At the GGA-PBE level, Ag3Au3Sn2 (No. 38) (-2.4% equibiaxial strain in (001)) shows a d_max from Au to its first coordination shell of 3.138 angstrom and a perpendicular strain ε⊥ along the (001) normal of 3.623 %.

At the HSE06@PBE level, CO2 (P6422) shows a calculated Eg of 8.7 eV.

According to PET-OMat-S (machine-learned potential), AsC2ClCo4 (No. 187) (pressure: 8 GPa) has a volume per atom of 11 Å^3/atom.

At the GGA-PBE level, ordered Zr0.5Ti0.5Si (No. 11) (-0.8% equibiaxial strain in (001)) shows a length of lattice vector a of 5.140 angstrom, a cell parameter along the b axis of 3.694 angstrom, a c of 6.859 angstrom, a mass per unit volume of 4.980 g/cm^3, a mean NN distance of 2.536 angstrom and a d_min(Si–first shell) of 2.414 angstrom.

At the GGA-PBE level, ordered RuCl0.5Br2.5 (No. 38) (-1% [100] uniaxial strain) shows a calculated Eg of 0.0 eV.

At the r²SCAN level, KO3Ta (No. 148) shows an electron band mass of 2.47 m0. Measurements on KO3Ta (phase not stated) find an electron mass of 0.8 m_e (n-type, slightly oxygen-deficient, from transport, transport measurements).

At the rev-vdW-DF2 level, Hg3Se3SnTe (No. 6) shows a mass per unit volume of 7.630 g/cm^3, a mean NN distance of 2.715 angstrom, a length of lattice vector a of 4.876 angstrom, a cell parameter along the b axis of 4.459 angstrom, a c of 10.86 angstrom and an interaxial angle β in the conventional cell of 90.24 deg.

At the rev-vdW-DF2 level, AsBGaSb (No. 160) shows a heat of formation of 0.2 eV per atom.

At the GFN1-xTB (tight binding) level, ordered Ge0.25Si0.75 (No. 160) (+3% equibiaxial strain in (0001)) shows a lowest zone-centre optic mode frequency (negative when imaginary) of 80.10 cm^-1.

At the rev-vdW-DF2 level, ordered WSe0.75Te1.25 (No. 6) shows a hole conductivity effective mass (directional harmonic mean) of 1.183 m0.

At the r2SCAN+rVV10 level, pyrochroite H2MnO2 (No. 164) (remark: not the ground state) shows a bulk elastic modulus of 63 GPa. As measured, H2MnO2 (P-3m1) has a bulk modulus of 37 GPa (CdI2-type layered hydroxide, high-pressure powder XRD).

At the MACE-MPA-0 (machine-learned potential) level, B4FeNi3 (No. 6) shows a modulus of rigidity (Hill average) of 112.8 GPa and an isotropic Young's modulus in the Voigt–Reuss–Hill (VRH) scheme of 293.5 GPa.